crystal, symmetry, system, method, remark, result, experimental value
Co2Ge, "Pnma, orthorhombic", -, DFT (r2SCAN), -, formation energy from the elements 0.01 eV/atom, -
Sc3SnN2, P63/mmc, -, DFT-PBEsol, -, line resistivity at 8 nm linewidth and 300 K (square cross-section) 22.6 uOhm cm, -
epsilon-FeSi, P213, -, DFT-PBEsol, -, formation energy from the elements -0.62 eV/atom, "formation enthalpy = -19.2 kcal/mol (298 K, listed as formation energy)"
ordered In0.25Ga0.75N, "Cm, monoclinic", -, r2SCANh, -, formation energy from the elements -0.47 eV/atom, -
Sr3FeWO7, "I4mm, tetragonal", -, r2SCAN+U, -, calculated bandgap 1.12 eV, -
Ba3Nb4O12, "Im-3m, cubic", -, hybrid DFT (HSE06), -, calculated bandgap 0.00 eV, -
CaCuGa4, "Cmcm, orthorhombic", -, DFT (r2SCAN), -, V/N 17.7 Å³ per atom, -
AgInSnSe4, "I-4, tetragonal", -, r2SCAN+rVV10, -, magnetic moment 0.00 μ_B/atom, -
B4 MgSe, -, -, a fit to the RPA's screening (on r2SCAN's bands), -, range-separation parameter μ 1.14 Å⁻¹, -
A15 Zr3Sn (221), -, -, DFT (r2SCAN), -, γ_surf 1.61 J m-2, -
anti-bixbyite Zn3N2, -, -, hybrid DFT (HSE06), -, formation energy from the elements 0.06 eV/atom, "formation enthalpy = -5.4 kcal/mol, or -0.0468 eV/atom (298.15 K)"
Sr3GeBr2, "Immm, orthorhombic", -, hybrid DFT (HSE06), -, calculated direct band gap 0.47 eV; mass density 3.96 g/cc; energy relative to the most stable decomposition products 9 meV/atom, -
monoclinic GaAlO3, C2/m, -, r2SCANh, -, optical permittivity ε_opt 3.24; lowest zone-center optical phonon frequency 122 cm⁻¹; highest zone-centre phonon wavenumber with the longitudinal-optical (LO) correction 864 cm⁻¹, -
ordered K0.5Li1.5Te, "C2/m, monoclinic", -, TASK, -, calculated difference between the minimum direct gap and the fundamental gap with the TASK functional 0.08 eV, -
orthorhombic Sr2Si, Pnma, -, r2SCAN's bands fitted to HSE06's (with spin-orbit coupling), -, input bandgap (HSE06+SOC) 0.83 eV, -
TaW2C2, "R-3m, rhombohedral", -, DFT (r2SCAN), -, modulus of rigidity (G) 153 GPa; elastic modulus (E) 400 GPa, -
Mg2InPN4, "Pc, monoclinic", -, the Bethe-Salpeter equation for an X-ray absorption spectrum (on r2SCAN's bands), at one of N's 4 sites, σ_abs at the first N K-edge XAS peak (BSE) 1.15 Mb, -
Ca3Ga2N4, "C2/c, monoclinic", -, Boltzmann equation in r2SCAN, -, "wave-like tunneling fraction of the lattice thermal conductivity at 300 K from the Boltzmann transport equation with r2SCAN 11.45 %; κ_L anisotropy (max/min) at 300 K from the r²SCAN phonon BTE 1.43; lowest principal lattice thermal conductivity at 300 K from the phonon Boltzmann equation with r2SCAN force constants 3.98 W/(m K); mean relative phonon linewidth at 300 K (BTE, r2SCAN) 2.32 %; lattice thermal conductivity (κ_xx + κ_yy + κ_zz)/3 at 300 K (r2SCAN, BTE) 4.70 W/(m K); isotropically averaged lattice contribution to the thermal conductivity for a crystallite size of 20 nm at 300 K (DFT, r2SCAN) 2.33 W/(m K)", -
Ba2Zn3In5 (211), "Ibam, orthorhombic", -, DFT (r2SCAN), -, γ_surf 0.72 J m-2, -
Ba2CdTe3, "Pnma, orthorhombic", -, hybrid DFT (HSE06), -, calculated bandgap 2.16 eV, -
ThRu2Si2 (105), "I4/mmm, tetragonal", -, DFT (r2SCAN), -, γ_surf 1.88 J m-2, -
PbInO2, "R-3m, rhombohedral", -, DFT (r2SCAN), -, bulk modulus B_0 116 GPa, -
Y2SiTe, "R-3m, rhombohedral", -, DFT (r2SCAN), -, V/N 27.6 Å³ per atom, -
Fe5Ir, Cmmm, -, DFT (r2SCAN), -, mass density 10.59 g/cc; energy relative to the most stable decomposition products 2 meV/atom; cohesive energy per atom 5.19 eV/atom; density of states at the Fermi level 0.48 per eV per atom, -
Fe2TiSi, Fm-3m, -, "r2SCAN, quasi-harmonic to first order", -, "average linear CTE at 300 K (r2SCAN) 6.5 ppm/K; average linear thermal expansion coefficient from 300 to 1000 K calculated with r2SCAN 7.4 ppm/K; mode-averaged Grüneisen parameter at 300 K calculated with the r²SCAN functional 1.56; α_V B_T (300 K, r²SCAN) 4.83 MPa/K", -
MgTa2O6, "Pbcn, orthorhombic", "gap: HSE06, wavelength: 800, thickness: 500", DFT (r2SCAN), -, calculated Kane energy E_P of the lowest direct interband transition 0.02 eV, -
SnS, Pnma, -, HSE06+D3, -, formation energy from the elements -0.54 eV/atom, formation enthalpy = -100 kJ/mol
Ba2Cu2ThS5, C2/m, (10-1) surface, DFT (r2SCAN), -, ionization energy 4.94 eV, -
SiTe, "Cmc2_1, orthorhombic", -, vdW-DF-cx, -, mass density 4.71 g/cc; energy relative to the most stable decomposition products 36 meV/atom, -
hexagonal perovskite Ba5Ta4O15, -, -, DFT (r2SCAN), -, mass density 7.94 g/cc; energy relative to the most stable decomposition products -41 meV/atom; cohesive energy per atom 6.84 eV/atom, -
LiZn2GaSe4, "I-42m, tetragonal", -, DFT (r2SCAN), -, mass density 4.74 g/cc; energy relative to the most stable decomposition products 2 meV/atom; cohesive energy per atom 3.14 eV/atom, -
ScNi5, P6/mmm, -, "r2SCAN, for the best-conducting or the mean polarisation", -, lowest plasmon energy (best-conducting or mean polarization) 8.59 eV, -